DFT results

crystal  symmetry  system  lab value  functional  remark  total magnetic moment per atom [μB per atom]
LuGdRu2C4  Pmma  -  -  PBE+U  -  0.88
hexagonal Gd2O3  -  uniaxial strain ∥ [0001]: +1.6%  -  r²SCAN  -  2.80
InNiBr3  Pnma  -  -  HSE  -  0.40
Cr8FeMg3O16  Cm  -  -  r²SCAN  -  0.14
FePt  R-3m  -  FePt (P4/mmm): saturation moment per atom = 1.7 μB (magnetization)  r²SCAN  not the ground state  0.00
half-Heusler BiPtHo  -  -  -  GGA-PBEsol  not the ground state  1.24
Sn2NiCo  Pmm2  uniaxial strain ∥ [100]: +2.4%  -  GGA-PBEsol  -  0.09
ordered VSe0.25Te1.75  P3m1  -  -  optB88-vdW  -  0.30
monoclinic WNiO4  -  ferromagnetic  -  SCAN  -  0.33
CrTlSiO4  P213  -  -  r²SCAN  -  0.43
Fe3Zr2Ge  P63/mmc  ferromagnetic  -  GGA-PBE  -  0.67
Eu3PBi  P-6m2  -  -  r²SCAN  -  4.20
Mg2CrNO6  Cmcm  -  -  r²SCAN  -  0.00
Ni5PtCoMn  Pmmm  -1% (001) biaxial strain  -  GGA-PBE  -  1.04
CrLaGe3  P63/mmc  -2% (0001) biaxial strain  unstrained CrLaGe3 (hexagonal, P63/mmc): saturation moment per atom = 0.25 μB  GGA-PBEsol  -  0.24
CrSBr  Pmmn  +1.6% [001] uniaxial strain, lateral dimensions fixed  unstrained CrSBr (orthorhombic layered van der Waals, Pmmn): saturation moment per atom = 0.9167 μB (single crystal, in a saturating field, magnetization)  DFT-LDA  -  1.00